Compound & Space group & System & Theory & Remark & Result & experimental value \\
\hline
tetragonal Ag2VCl5Br & I4mm & - & r2SCAN meta-GGA & doubtful: the average over energy may be far from the value at the Fermi level itself, and can even change the other way & density of electronic states g(E) within roughly 0.2 eV on either side of the Fermi level 0.594 states/eV per atom & - \\
Zr3Te2 & I4/mmm & +3% biaxial strain in the (001) plane & r²SCAN+D3(BJ) & - & density of electronic states g(E) within roughly 0.2 eV on either side of the Fermi level 0.464 states/eV per atom; strain energy Es 27.96 meV/atom; mean in-plane stress σ∥ (positive = tensile) 5.720 GPa & - \\
orthorhombic Cu3Ag2Sn & Amm2 & +3.6% [100] uniaxial strain & r²SCAN-L & - & density of electronic states g(E) within roughly 0.2 eV on either side of the Fermi level 0.287 states/eV per atom & - \\
HoGa2 & Fd-3m & - & r2SCAN meta-GGA & doubtful: the cells may be in different spin or electronic states, so their differences needn't come from the stated change & density of electronic states g(E) within roughly 0.2 eV on either side of the Fermi level 2.414 states/eV per atom; spin polarization ratio near the Fermi energy -77.84 %; largest local spin magnetic moment μ_spin 3.508 Bohr magnetons & HoGa2 (P6/mmm): ordered moment 9.5 μB (for Ho, 4.2 K) \\
Ba4RuAu & C2/m & - & DFT (PBEsol) & - & density of electronic states g(E) within roughly 0.2 eV on either side of the Fermi level 0.750 states/eV per atom; modulus of rigidity (Hill average) 6.29 GPa; E_Hill 16.20 GPa; Hill-averaged Poisson ratio 0.288; aggregate compressional wave velocity VP 1.920 km s⁻¹; transverse elastic wave velocity in the polycrystal 1.048 km s⁻¹ & - \\
rhombohedral Li3In2 & R-3m & biaxially strained by +0.5% in the (0001) plane & DFT (PBEsol) & - & density of electronic states g(E) within roughly 0.2 eV on either side of the Fermi level 0.210 states/eV per atom; strain energy Es 0.140 meV/atom; mean in-plane stress σ∥ (positive = tensile) 0.509 GPa & - \\
Ir4Cu3Al & I4/mmm & - & HSE06 hybrid DFT & - & density of electronic states g(E) within roughly 0.2 eV on either side of the Fermi level 0.702 states/eV per atom & - \\
tetragonal Sc3CoAg2 & P4/mmm & biaxially strained by +2.25% in the (001) plane & LAK & - & density of electronic states g(E) within roughly 0.2 eV on either side of the Fermi level 0.601 states/eV per atom; spin polarization ratio near the Fermi energy 12.63 %; largest local spin magnetic moment μ_spin 1.512 Bohr magnetons & - \\
trigonal CaMn2Sb2 & P-3m1 & - & DFT (PBEsol) & not the ground state; doubtful & density of electronic states g(E) within roughly 0.2 eV on either side of the Fermi level 1.121 states/eV per atom; spin polarization ratio near the Fermi energy -41.27 %; largest local spin magnetic moment μ_spin 2.990 Bohr magnetons; MAE per atom (> 0 for easy axis) -0.176 meV/atom; magnetocrystalline anisotropy energy density (positive for an easy axis) -1.227 MJ/m³ & ordered moment 2.8 μB (trigonal CaAl2Si2-type, for Mn, neutron diffraction) \\
rhombohedral Ga4AlN2As3 & R3m & - & DFT (PBEsol) & - & density of electronic states g(E) within roughly 0.2 eV on either side of the Fermi level 0.072 states/eV per atom & - \\
hexagonal Mg3Zn4Si2 & P-62m & - & r²SCAN+SOC & - & density of electronic states g(E) within roughly 0.2 eV on either side of the Fermi level 0.344 states/eV per atom & - \\
rhombohedral MgFeSn2O6 & R3 & - & MS0 & - & density of electronic states g(E) within roughly 0.2 eV on either side of the Fermi level 0.504 states/eV per atom; spin polarization ratio near the Fermi energy -97.87 %; largest local spin magnetic moment μ_spin 3.683 Bohr magnetons & - \\
MnFe7 & Fm-3m & - & r2SCAN meta-GGA & doubtful: the average over energy may be far from the value at the Fermi level itself, and can even change the other way & density of electronic states g(E) within roughly 0.2 eV on either side of the Fermi level 0.739 states/eV per atom & - \\
tetragonal PtPd5As & P4/mmm & biaxially strained by -1.5% in the (001) plane & TM & - & density of electronic states g(E) within roughly 0.2 eV on either side of the Fermi level 0.633 states/eV per atom; strain energy Es 5.556 meV/atom; mean in-plane stress σ∥ (positive = tensile) -3.704 GPa & - \\
cubic Ge7Sn & P-43m & - & optB88-vdW & - & density of electronic states g(E) within roughly 0.2 eV on either side of the Fermi level 0.051 states/eV per atom & - \\
Ti4Mo3 & I4/mmm & on the lattice of V4Mo3 & N12 & - & density of electronic states g(E) within roughly 0.2 eV on either side of the Fermi level 1.401 states/eV per atom & - \\
V3N & P6322 & - & r²SCAN-L & - & density of electronic states g(E) within roughly 0.2 eV on either side of the Fermi level 1.168 states/eV per atom & - \\
cubic Sn3ZnS4 & Pm-3m & - & DFT-LDA & - & density of electronic states g(E) within roughly 0.2 eV on either side of the Fermi level 0.211 states/eV per atom; modulus of rigidity (Hill average) 32.42 GPa; E_Hill 84.02 GPa; elastic tensor component C11 157.6 GPa; elastic tensor component C12 24.03 GPa; elastic tensor component C44 19.07 GPa & - \\
orthorhombic WAlO4 & Cmmm & - & DFT (PBEsol) & - & density of electronic states g(E) within roughly 0.2 eV on either side of the Fermi level 0.218 states/eV per atom & - \\
hexagonal Zr2S & P63/mmc & at p = 7.5 GPa & DFT (PBEsol) & - & density of electronic states g(E) within roughly 0.2 eV on either side of the Fermi level 0.444 states/eV per atom & - \\
tetragonal TaPd & P4/nmm & - & MN12-SX & - & density of electronic states g(E) within roughly 0.2 eV on either side of the Fermi level 0.359 states/eV per atom; average electron speed at the Fermi level 6.872 10⁵ m/s & - \\
cubic Hf3AuN & Pm-3m & biaxially strained by +1% in the (110) plane & DFT (PBEsol) & - & density of electronic states g(E) within roughly 0.2 eV on either side of the Fermi level 0.535 states/eV per atom; strain energy Es 3.013 meV/atom; mean in-plane stress σ∥ (positive = tensile) 3.061 GPa & - \\
hexagonal ReRu3 & P63/mmc & - & r2SCAN meta-GGA & doubtful & density of electronic states g(E) within roughly 0.2 eV on either side of the Fermi level 0.632 states/eV per atom & - \\
tetragonal ZrTiZnGa & I-4m2 & - & DFT-LDA & - & density of electronic states g(E) within roughly 0.2 eV on either side of the Fermi level 0.753 states/eV per atom; average electron speed at the Fermi level 3.391 10⁵ m/s & - \\
hexagonal Al4SnC2Se & P-6m2 & cell parameters taken from Sc4SnC2Se & rSCAN & - & density of electronic states g(E) within roughly 0.2 eV on either side of the Fermi level 0.195 states/eV per atom & - \\
TaZn & P4/nmm & - & WC & - & density of electronic states g(E) within roughly 0.2 eV on either side of the Fermi level 0.879 states/eV per atom; average electron speed at the Fermi level 4.117 10⁵ m/s & - \\
Ba2Pd3O5 & Cmmm & - & OFR2 & - & density of electronic states g(E) within roughly 0.2 eV on either side of the Fermi level 0.635 states/eV per atom & - \\
rhombohedral Ba4AgAu2Bi & R-3m & - & DFT-LDA & - & density of electronic states g(E) within roughly 0.2 eV on either side of the Fermi level 0.603 states/eV per atom & - \\
rhombohedral Fe3Co2Sn3 & R3m & at p = 3 GPa & AM05 & - & density of electronic states g(E) within roughly 0.2 eV on either side of the Fermi level 0.599 states/eV per atom; spin polarization ratio near the Fermi energy 8.58 %; largest local spin magnetic moment μ_spin 2.755 Bohr magnetons & - \\
monoclinic Hf4InGa & C2/m & - & r2SCAN meta-GGA & doubtful: the average over energy may be far from the value at the Fermi level itself, and can even change the other way & density of electronic states g(E) within roughly 0.2 eV on either side of the Fermi level 0.575 states/eV per atom & - \\
LiRu3C & Pm-3m & on the lattice of LiFe3C & DFT (PBEsol) & - & density of electronic states g(E) within roughly 0.2 eV on either side of the Fermi level 0.980 states/eV per atom; modulus of rigidity (Hill average) 184.4 GPa; E_Hill 492.3 GPa; elastic tensor component C11 963.7 GPa; elastic tensor component C12 261.4 GPa; elastic tensor component C44 116.2 GPa & - \\
MnNiSn & P63/mmc & on the lattice of MnNiGe & DFT-LDA & - & density of electronic states g(E) within roughly 0.2 eV on either side of the Fermi level 0.709 states/eV per atom; spin polarization ratio near the Fermi energy -27.49 %; largest local spin magnetic moment μ_spin 2.090 Bohr magnetons; MAE per atom (> 0 for easy axis) 0.085 meV/atom; magnetocrystalline anisotropy energy density (positive for an easy axis) 1.187 MJ/m³; orbital moment of the most magnetic element 0.022 Bohr magnetons & - \\